Calculated properties

compound	space group	case	functional	remark	result	measured
orthorhombic Cu$_2$SiS$_3$	Cmc2$_1$, orthorhombic	-	r2SCAN meta-GGA	-	a 10.91 angstrom; b-axis lattice constant 6.352 angstrom; c-axis length 6.042 angstrom; mass density 3.987 g/cm^3; mean distance to the closest neighbouring atom 2.172 angstrom; distance from silicon to the closest atom in its first coordination shell 2.098 angstrom	a = 3.684, c = 6.004 Å (high-temperature form, 298 K, on the paper's own axes), density 3.81 g/cm³ (high-temperature form)
tetragonal W$_4$C$_3$	I4/mmm, tetragonal	-	r2SCAN meta-GGA	-	a 4.319 angstrom; c-axis length 8.471 angstrom; mass density 16.21 g/cm^3; mean distance to the closest neighbouring atom 2.136 angstrom	-
rhombohedral InGa$_2$AlAs$_4$	R3m, rhombohedral	-	r2SCAN meta-GGA	-	a 4.085 angstrom; c-axis length 40.16 angstrom; mass density 4.985 g/cm^3; mean distance to the closest neighbouring atom 2.474 angstrom	-
Zn2MoO5	C2	at 6 GPa	HSE06 hybrid DFT	-	a 10.14 angstrom; b-axis lattice constant 3.809 angstrom; c-axis length 6.119 angstrom; mass density 5.452 g/cm^3; mean distance to the closest neighbouring atom 1.858 angstrom; mean distance d$_{avg}$ of the 6 nearest atoms from the Zn site 2.156 angstrom	-
alpha-elemental boron	-	-	r2SCAN meta-GGA	-	a 4.900 angstrom; c-axis length 12.52 angstrom; mass density 2.483 g/cm^3; mean distance to the closest neighbouring atom 1.720 angstrom; distance from boron to the closest atom in its first coordination shell 1.667 angstrom; first-shell B bond distance (max.) 2.014 angstrom	a = 4.91, c = 12.57 Å (α-rhombohedral); B (phase not stated): density 2.34 g/cm³ (at STP)
trigonal Si$_5$C	P3m1, trigonal	at 4 GPa	r2SCAN meta-GGA	-	a 3.546 angstrom; c-axis length 8.912 angstrom; mass density 2.608 g/cm^3; mean distance to the closest neighbouring atom 2.109 angstrom; distance from carbon to the closest atom in its first coordination shell 1.901 angstrom; first-shell C bond distance (max.) 2.118 angstrom	-
monoclinic Rb$_2$AuCuSe$_2$	C2/m, monoclinic	-	r2SCAN meta-GGA	-	a 15.28 angstrom; b-axis lattice constant 5.126 angstrom; c-axis length 5.261 angstrom; mass density 4.750 g/cm^3; mean distance to the closest neighbouring atom 2.706 angstrom; lattice parameter β (conventional cell) 91.11 deg	-
monoclinic Hg$_2$Zn$_2$STe$_3$	Pm, monoclinic	-	r2SCAN meta-GGA	-	a 7.516 angstrom; b-axis lattice constant 4.348 angstrom; c-axis length 7.635 angstrom; mass density 6.665 g/cm^3; mean distance to the closest neighbouring atom 2.588 angstrom; lattice parameter β (conventional cell) 109.0 deg	-
trigonal GaBP$_2$	P3m1, trigonal	-	r2SCAN meta-GGA	-	a 3.510 angstrom; c-axis length 11.84 angstrom; mass density 3.745 g/cm^3; mean distance to the closest neighbouring atom 2.102 angstrom	-
Cs2MgI4	I4/mmm	-	r2SCAN meta-GGA	-	a 5.879 angstrom; c-axis length 18.95 angstrom; mass density 4.046 g/cm^3; mean distance to the closest neighbouring atom 3.204 angstrom	-
CrAu5	C2/m	-	r2SCAN meta-GGA	not the ground state	a 5.025 angstrom; b-axis lattice constant 8.729 angstrom; c-axis length 5.001 angstrom; mass density 16.64 g/cm^3; mean distance to the closest neighbouring atom 2.875 angstrom; mean interatomic distance between chromium and its 12 nearest neighbouring atoms 2.895 angstrom	-
monoclinic Hg$_4$Se$_2$STe	Pm, monoclinic	-	r2SCAN meta-GGA	-	a 7.205 angstrom; b-axis lattice constant 4.389 angstrom; c-axis length 7.612 angstrom; mass density 7.727 g/cm^3; mean distance to the closest neighbouring atom 2.637 angstrom; lattice parameter β (conventional cell) 90.01 deg	-
corundum-type diindium trioxide	R$\bar{3}$c, rhombohedral	-	HSE06 hybrid DFT	-	a 5.492 angstrom; c-axis length 14.56 angstrom; mass density 7.270 g/cm^3; mean distance to the closest neighbouring atom 2.125 angstrom; mean interatomic distance between indium and its 6 nearest neighbouring atoms 2.190 angstrom	a = 5.483, c = 14.493 Å (powder XRD), density 7.3115 g/cm³ (α, corundum)
rhombohedral ordered Hf$_{0.5}$Ti$_{0.5}$N	R$\bar{3}$m, rhombohedral	-	r2SCAN meta-GGA	-	a 3.119 angstrom; c-axis length 15.11 angstrom; mass density 9.956 g/cm^3; mean distance to the closest neighbouring atom 2.186 angstrom; mean interatomic distance between hafnium and its 6 nearest neighbouring atoms 2.221 angstrom	-
trigonal Ag$_2$SnSTe$_2$	P3m1, trigonal	-	r2SCAN meta-GGA	-	a 4.074 angstrom; c-axis length 10.16 angstrom; mass density 7.067 g/cm^3; mean distance to the closest neighbouring atom 2.862 angstrom	-
Rb2PoCl6	Fm-3m	-	r2SCAN meta-GGA	-	a 10.41 angstrom; mass density 3.484 g/cm^3; mean distance to the closest neighbouring atom 2.844 angstrom	-
hexagonal MgCN$_2$ (magnesium carbodiimide)	P6$_3$/mmc, hexagonal	-	r2SCAN meta-GGA	-	a 3.262 angstrom; c-axis length 9.421 angstrom; mass density 2.460 g/cm^3; mean distance to the closest neighbouring atom 1.467 angstrom; minimum nearest-neighbour distance for Mg 2.198 angstrom	-
tetragonal Pb$_4$CGe$_3$	P$\bar{4}$m2, tetragonal	under biaxial strain of +3% in the (001) plane	r2SCAN meta-GGA	-	a 4.421 angstrom; c-axis length 11.90 angstrom; mass density 7.559 g/cm^3; mean distance to the closest neighbouring atom 2.634 angstrom; distance from carbon to the closest atom in its first coordination shell 2.483 angstrom; first-shell C bond distance (max.) 2.483 angstrom	-
MnCuGa	P63/mmc	+2.4% biaxial strain in the (11-20) plane	r2SCAN meta-GGA	-	a 4.222 angstrom; c-axis length 5.558 angstrom; mass density 7.428 g/cm^3; mean distance to the closest neighbouring atom 2.522 angstrom; distance from copper to the closest atom in its first coordination shell 2.405 angstrom; first-shell Cu bond distance (max.) 2.846 angstrom	-
tetragonal InBN$_2$	P$\bar{4}$m2, tetragonal	uniaxial strain ∥ [001]: +1.5%	r2SCAN meta-GGA	-	a 2.920 angstrom; c-axis length 4.730 angstrom; mass density 6.326 g/cm^3; mean distance to the closest neighbouring atom 1.787 angstrom; distance from boron to the closest atom in its first coordination shell 1.675 angstrom; first-shell B bond distance (max.) 1.675 angstrom	-
ZrTiGe	P-62m	-	r2SCAN meta-GGA	-	a 7.095 angstrom; c-axis length 3.740 angstrom; mass density 6.468 g/cm^3; mean distance to the closest neighbouring atom 2.697 angstrom	-
W2Mo2S7Se	P3m1	-	r2SCAN+D3(BJ)	-	a 3.183 angstrom; c-axis length 24.93 angstrom; mass density 6.550 g/cm^3; mean distance to the closest neighbouring atom 2.413 angstrom	-
rhombohedral Al$_5$N$_2$As$_3$	R3m, rhombohedral	-	r2SCAN meta-GGA	-	a 3.643 angstrom; c-axis length 45.40 angstrom; mass density 3.702 g/cm^3; mean distance to the closest neighbouring atom 2.124 angstrom	-
rhombohedral TaWMoP$_3$	R3, rhombohedral	-	r2SCAN meta-GGA	-	a 5.653 angstrom; c-axis length 9.670 angstrom; mass density 10.30 g/cm^3; mean distance to the closest neighbouring atom 2.472 angstrom	-